First-principles data

Al0.5Ir0.5F3 (R-3c), disordered solid solution by HSE => theoretical VBM–CBM gap 3.80 eV
Cd0.5Zn0.5GeP2 (I-42d), random alloy by HSE => theoretical VBM–CBM gap 1.92 eV
cubic Co4B6O13 (I-43m) by r2SCAN+U => theoretical VBM–CBM gap 3.64 eV
CdSn0.733Si0.267P2 (I-42d), random alloy by HSE => theoretical VBM–CBM gap 1.54 eV
Sn0.619W0.381S2 (P-3m1), disordered solid solution by HSE => theoretical VBM–CBM gap 0.50 eV
cubic TiS2 (Fd-3m) by r²SCAN => theoretical VBM–CBM gap 0.00 eV; vs observed: TiS2 (C6, P-3m1): optical gap = 0.7 eV (298 K, Ti1+xS2, x near 0)
LuV0.5Cr0.5O3 (Pnma), disordered solid solution by HSE => theoretical VBM–CBM gap 2.92 eV
Cu2Si0.25Ge0.75Se3 (Cc), disordered solid solution by HSE => theoretical VBM–CBM gap 0.62 eV
Cd0.375Zn0.625S (P6_3mc), disordered solid solution by HSE => theoretical VBM–CBM gap 2.85 eV
La4Ir2Te (R-3m) by r2SCAN+rVV10 => theoretical VBM–CBM gap 0.00 eV
Lu0.25Sc0.75VO4 (I4_1/amd), disordered solid solution by HSE => theoretical VBM–CBM gap 4.23 eV
tetragonal EuPtAs (I4_1md) by r²SCAN => theoretical VBM–CBM gap 0.00 eV
tetragonal ZnGa2SiAs4 (I-42m) by r²SCAN => theoretical VBM–CBM gap 1.28 eV
B0.875Ga0.125N (P6_3/mmc), disordered solid solution by HSE (remark: The cell didn't keep the structure that is given, since its atoms moved up to 1.2 Å from their sites, so its values are those of a distorted form) => theoretical VBM–CBM gap 5.19 eV
monoclinic In(SeH)Se (Pc) by r2SCAN+rVV10 => theoretical VBM–CBM gap 0.98 eV
Zn0.625Ni0.375O (P6_3mc), disordered solid solution by HSE (remark: The cell didn't keep the structure that is given, since it was strained by 4%, so its values are those of a distorted form) => theoretical VBM–CBM gap 1.98 eV
orthorhombic Ga2GeO4 (Ama2) by r²SCAN => theoretical VBM–CBM gap 3.86 eV
CoPt0.75Sn0.25F6 (R-3), random alloy by HSE => theoretical VBM–CBM gap 3.48 eV
GeS0.896Se0.104 (Pnma), disordered solid solution by HSE => theoretical VBM–CBM gap 1.65 eV
Zn2V1.5P0.5O7 (C2/m), disordered solid solution by HSE => theoretical VBM–CBM gap 3.82 eV
Si1.5Ge0.5ON2 (Cmc2_1), disordered solid solution by HSE => theoretical VBM–CBM gap 5.90 eV
Cu0.75Ag0.25CrSe2 (R3m), disordered solid solution by HSE => theoretical VBM–CBM gap 0.98 eV
cubic ordered GaSb0.125As0.875 (F-43m) by r²SCAN => theoretical VBM–CBM gap 0.55 eV
Ag0.5Cu0.5GaO2 (R-3m), disordered solid solution by HSE => theoretical VBM–CBM gap 2.14 eV
Ba0.75Sr1.25SiO4 (Pnma), disordered solid solution by HSE => theoretical VBM–CBM gap 6.30 eV
Ni0.375Mg0.625MoO4 (P2/c), random alloy by HSE => theoretical VBM–CBM gap 3.57 eV
Sc0.5In1.5Si2O7 (C2/m), disordered solid solution by HSE => theoretical VBM–CBM gap 5.12 eV
hexagonal CrRhAs (P-62m) by r²SCAN => theoretical VBM–CBM gap 0.00 eV; vs observed: band gap = 0 eV (a metal, no gap)
Ni1.75Mg0.25V2O7 (P2_1/c), disordered solid solution by HSE => theoretical VBM–CBM gap 3.88 eV
BaMo0.9W0.1O4 (I41/a), random alloy by HSE => theoretical VBM–CBM gap 5.60 eV
Ga0.622In0.378Sb (F-43m), disordered solid solution by HSE => theoretical VBM–CBM gap 0.57 eV
La3Ir0.25Ta0.75O7 (Cmcm), random alloy by HSE => theoretical VBM–CBM gap 1.86 eV